1. ordered Na<sub>0.5</sub>Li<sub>0.5</sub>La<sub>2</sub>CoZnB (space group P4mm): r2SCAN+rVV10 density 5.31 g/cm³, energy above competing phases 43 meV/atom, cohesive energy 4.05 eV/atom, states at Fermi level 0.73 per eV per atom
2. Ga<sub>2</sub>ZnCu<sub>3</sub>Ni<sub>8</sub>Ge<sub>5</sub> (space group Amm2), (001) slab: r2SCAN (remark: on the Ga side of (001), next to Ni) barrier to splitting adsorbed H2 in r2SCAN 0.09 eV, transition-state energy for splitting H2 in r2SCAN -0.25 eV, energy of H2's fragments side by side in r2SCAN -0.42 eV
3. Ta<sub>3</sub>Sn<sub>3</sub>Ga<sub>4</sub>S<sub>20</sub> (space group P1): r2SCAN bulk modulus 21 GPa
4. MgZnO2 (space group Pna21), (120) surface: r2SCAN ionization potential 5.7 eV
5. PbBe<sub>9</sub>Cu<sub>8</sub>Pd<sub>2</sub> (space group P4/nmm): r2SCAN energy of formation -0.2 eV per atom
6. Os2GeSi (space group P21), (10-2) surface: r2SCAN work function 4.9 eV
7. Co<sub>6</sub>FeMn<sub>5</sub> (space group Cmmm): r2SCAN energy of formation -0.1 eV per atom
8. Li3Pr4InMo8O32 (space group C2): r2SCANh (remark: 4f moments left out) net moment 0.0 μB per atom
9. Cr<sub>11</sub>Se<sub>18</sub> (space group P2/m): r2SCAN bulk modulus 44 GPa
10. AlScTe<sub>3</sub>Cl (space group P-3m1): r2SCAN+D4 energy of formation -1.1 eV per atom
11. Sn<sub>3</sub>Ag<sub>2</sub>PtNa<sub>3</sub> (space group Pnma), (111) slab: r2SCAN surface energy 0.6 J/m²
12. monazite-type NdAsO<sub>4</sub>, (011) slab: r2SCAN (remark: 4f levels left out) semilocal electron affinity 2.72 eV, semilocal ionisation energy 7.75 eV
13. Cu<sub>3</sub>SCl<sub>2</sub> (space group Imm2): r2SCAN density 4.31 g/cm³, energy above competing phases 15 meV/atom, cohesive energy 3.37 eV/atom, states at Fermi level 0.59 per eV per atom
14. PaCo (space group Cmcm): r2SCAN+rVV10 net moment 0.0 μB per atom
15. In<sub>2</sub>Mg<sub>3</sub>Si<sub>3</sub>O<sub>12</sub> (space group Pnma): r2SCAN density 4.18 g/cm³, energy above competing phases 21 meV/atom, cohesive energy 5.65 eV/atom
16. Tl<sub>2</sub>RbI<sub>3</sub> (space group P-3m1): r2SCAN net moment 0.0 μB per atom
17. Cs<sub>2</sub>BeAlTiO<sub>8</sub>As (space group P2<sub>1</sub>): r2SCAN bulk modulus 45 GPa
18. Pd<sub>2</sub>LaGe<sub>2</sub> (space group I4/mmm): r2SCAN computed band gap 0.0 eV [experimental value: band gap 0 eV (a metal, no gap)]
19. Cu2TeSe2 (space group C2), (111) surface: r2SCAN+rVV10 surface energy 0.5 J/m²
20. SnInI<sub>4</sub> (space group P1): r2SCAN net moment 0.0 μB per atom
21. Ba<sub>4</sub>Zr<sub>3</sub>O<sub>12</sub>Te (space group R3m), (02-21) slab: r2SCAN surface energy 0.9 J/m²
22. Hg<sub>3</sub>AgPd<sub>4</sub> (space group Cmmm): r2SCAN energy of formation -0.2 eV per atom
23. Si<sub>3</sub>CO<sub>4</sub> (space group Cmcm): r2SCAN electronic permittivity by r2SCAN 3.00
24. W3MoO12 (space group P-1), no spin: r2SCAN+U+rVV10 density 6.87 g/cm³
25. Pd<sub>6</sub>Fe (space group C2/m): r2SCAN bulk modulus 185 GPa
26. Pd<sub>5</sub>GeTe<sub>2</sub> (space group I4/mmm): r2SCAN energy of formation -0.2 eV per atom
27. GeSi<sub>11</sub>C<sub>12</sub> (space group Pm): r2SCAN+rVV10 volume 10 Å³ per atom
28. ThZrAs2 (space group R-3m): r2SCAN volume 24 Å³ per atom
29. Ti4Ag4SiC2 (space group P63/mmc), no spin: r2SCAN density 6.96 g/cm³, cohesive energy 5.06 eV/atom, states at Fermi level 0.395 per eV per atom
30. Cr<sub>7</sub>FeMn<sub>4</sub>N<sub>12</sub> (space group P4mm): r2SCAN energy of formation -0.7 eV per atom
31. K2Sc12Ge3S12 (space group C2/m): r2SCAN density 3.29 g/cm³, energy above competing phases 7 meV/atom, cohesive energy 5.23 eV/atom, states at Fermi level 0.14 per eV per atom
32. Mg<sub>2</sub>Y<sub>2</sub>Si<sub>2</sub>Te (space group R3m), (10-14) slab: r2SCAN+rVV10 (remark: may be polar) surface energy 1.0 J/m²